Calculated properties

r2SCAN run on HfTiAuN (space group Cmcm), (001) surface, 4.3 Å film finished: surface energy σ = 1.73 J m-2
r²SCAN+D3(BJ)-ATM run on TiTaMoRu (space group F-43m), Hf on the Ta site (Hf_Ta), substituted fraction x = 1/8 finished: average DOS within approximately ±0.4 eV of the Fermi level = 0.688 states/eV per atom
HSEsol run on GaAl2PSb2 (space group Cm), (010) surface, 8.4 Å film finished: conduction band minimum below the vacuum level = 4.01 eV
r²SCAN+SOC run on Ca4Ag3PdZn2 (space group C2) (remark: doubtful: it includes the strain energy of another functional's geometry) finished: Ca2Pd2Zn–Ca2Ag2Zn mixing energy (Immm endmembers as reference) = 7.03 meV atom⁻¹
vdW-DF run on (110) SnSiGe2 surface (space group Imm2), 11.8 Å layer with hydrogen surface passivation finished: IP = 4.65 eV
HSE06 run on Pt7Ag5 (space group Cm), Zn substituting for Pt (site 5 of 7), 1 in 21 finished: average DOS within approximately ±0.4 eV of the Fermi level = 0.568 states/eV per atom
HSE06 run on LiMgInO3 (space group Imm2) finished: calculated band gap = 4.24 eV
HSE06 run on Sc8AlInSe2S4 (space group C2/m) finished: volume = 19.6 Å³/atom
PBEsol run on (110) antifluorite magnesium germanide surface (space group Fm-3m), slab thickness = 9.0 Å finished: conduction band minimum below the vacuum level = 3.62 eV
HSE06 run on In4Al4P5Sb3 (space group Pm), Si substituting for P (site 4 of 5), 1 in 10 (remark: doubtful: it includes the strain energy of another functional's geometry) finished: substitutional energy = 1.76 eV
r2SCAN run on (001) YbNiGa surface (space group Pnma), slab thickness = 14.7 Å finished: E_vac − EF = 2.66 eV
HISS run on Al2C (space group P-3m1), Pb on the Al site (Pb_Al), substituted fraction x = 1/18 finished: average DOS within approximately ±0.4 eV of the Fermi level = 0.083 states/eV per atom
r²SCAN+D3(BJ) run on HfPt2S3Se3 (space group Cm), sheet, 3 layers finished: harmonic mean of the directional hole effective masses = 0.246 mₑ
r²SCAN-L run on L12 Fe3Ge finished: average DOS within approximately ±0.4 eV of the Fermi level = 0.692 states/eV per atom, spin polarization near the Fermi level = -23.87 %, largest on-site spin moment = 2.362 μ_B [measured: ordered moment 2.2 μB (for Fe, magnetization and Mossbauer spectroscopy)]
PBEsol+D3(BJ) run on In2Ga4P5As (space group P3m1), Pb substituting for Ga (site 2 of 4), 25% Pb (remark: doubtful) finished: total spin magnetic moment of the cell = 0.363 μ_B, largest on-site spin moment = 0.054 μ_B
PBEsol+D3 run on (110) AgZnTe2 surface (space group I-42d), slab thickness = 8.8 Å (remark: doubtful: it includes the strain energy of another functional's geometry) finished: surface energy σ = 0.53 J m-2
r2SCAN run on Pd3Ni3Ge2Si (space group P-62m) finished: unit-cell parameter a = 6.211 Å, c = 3.515 Å, mass density = 9.455 g/cm³, average nearest-neighbor distance = 2.381 Å, separation of the closest pair of atoms = 2.330 Å
PET-OMat-S (machine-learned potential) run on BaIr8P4 (space group I4/m) finished: volume = 16.9 Å³/atom
r2SCAN run on chalcopyrite cadmium germanium phosphide (space group I-42d), Zn on the Ge site (Zn_Ge), substituted fraction x = 1/8 finished: substitutional energy = 1.18 eV
LDA+SOC run on sodium monouranate (space group Pbam) finished: volume = 13.1 Å³/atom [measured: Na2UO4 (Pccn): volume 14.49 Å³/atom (diffraction)]
r2SCAN run on (100) CoPtNi2 surface (space group I-4m2), slab thickness = 7.2 Å (remark: doubtful) finished: average DOS within approximately ±0.2 eV of the Fermi level = 0.992 states/eV per atom
AM05 run on In8P7Sb (space group R3m), neutral Sb-on-In antisite defect (Sb_In) (site 7 of 8), 48-atom cell, chemical potentials of the pure elements (remark: doubtful: it includes the strain energy of another functional's geometry) finished: formation energy = 1.33 eV
r2SCAN run on (11-20) Hf2C surface (space group R-3m), slab thickness = 4.9 Å finished: average nearest-neighbor distance = 2.165 Å, slab thickness between the outermost nuclei = 3.208 Å, separation of the closest pair of atoms = 2.141 Å
HSE06 run on IrBi3O7 (space group Cmcm), Se on the Bi site (Se_Bi) (4-fold site), substituted fraction x = 1/12 (remark: doubtful: it includes the strain energy of another functional's geometry) finished: substitutional energy = 3.28 eV
mBEEF run on MgPt4Pd4 (space group I4/mmm), neutral Pt vacancy (V_Pt), cell size N_atoms = 27 finished: average DOS within approximately ±0.4 eV of the Fermi level = 0.992 states/eV per atom
HSE06 run on Mg2Cd2HgSeTe4 (space group C2) (remark: doubtful: it includes the strain energy of another functional's geometry) finished: Cd4HgSeTe4–Mg4HgSeTe4 mixing energy (I-4 endmembers as reference) = 0.371 meV atom⁻¹
HSE03 run on Ti2CoNiSi2 (space group Pmc21), neutral Ni vacancy, 24-atom cell (remark: doubtful: the average over energy may be far from the value at the Fermi level itself, and can even change the other way) finished: average DOS within approximately ±0.4 eV of the Fermi level = 0.539 states/eV per atom
r2SCAN run on BaSrAl2 (space group Cmcm), (110) surface, 8.8 Å film finished: E_vac − EF = 2.68 eV
WC run on MgRuIrGe (space group F-43m), (110) surface, 6.4 Å film finished: average DOS within approximately ±0.2 eV of the Fermi level = 0.886 states/eV per atom
r²SCAN+D3(BJ) run on WSTe (space group P-6m2) finished: unit-cell parameter a = 3.333 Å, c = 13.32 Å
LDA run on (100) trititanium aluminide surface (space group Pmmn), slab thickness = 9.2 Å finished: average DOS within approximately ±0.2 eV of the Fermi level = 1.317 states/eV per atom
HSE06 run on Ca2Mg5Y (space group I4/mmm) finished: average DOS within approximately ±0.2 eV of the Fermi level = 0.595 states/eV per atom